First-principles data

Zr3Si4C3Ge4 in R3m; DFT (r2SCAN); calculated bandgap: 0.00 eV
MnB2 in P6/mmm, on the lattice of TiB2; DFT (r2SCAN); calculated bandgap: 0.00 eV [measured: unstrained MnB2 (P6/mmm): band gap 0 eV (a metal, no gap)]
purple plague (Al2Au); DFT (PBEsol); calculated bandgap: 0.00 eV [measured: band gap 0 eV (a metal, no gap)]
cadmium(II) chloride (CdCl2) in Ibam; PBE+D3(BJ); calculated bandgap: 3.10 eV [measured: CdCl2 (R-3m): band gap 6.4 eV (single crystal, near-normal-incidence reflectance)]
HfGeSi2O8 in Imm2, at 20 GPa; vdW-DF-cx; calculated bandgap: 3.35 eV
rutile-type silicon dioxide, at 12 GPa; GLLB-SC; calculated bandgap: 8.95 eV [measured: SiO2 (P42/mnm) at ambient pressure: optical gap 8.75 eV (single crystal, 290 K, optical absorption threshold)]
hafnium orthosilicate (HfSiO4) in Cmmm; DFT (r2SCAN); calculated bandgap: 2.46 eV [measured: HfSiO4 (amorphous): band gap 6.0 eV]
A15 Nb3Au; AM05; calculated bandgap: 0.00 eV [measured: band gap 0 eV (A15, a metal, no gap)]
SnWS2Te2 in P3m1; DFT (PBEsol); calculated bandgap: 0.00 eV
rocksalt strontia in Fm-3m; hybrid DFT (HSE06); calculated bandgap: 4.77 eV [measured: band gap 5.8 eV]
GeSSe in P3m1; r2SCAN+D3(BJ); calculated bandgap: 0.32 eV
SnSSe in Cm; DFT (LDA); calculated bandgap: 0.60 eV [measured: SnSSe (alloy, P-3m1): band gap 1.59 eV (nanostructure, diffuse reflectance)]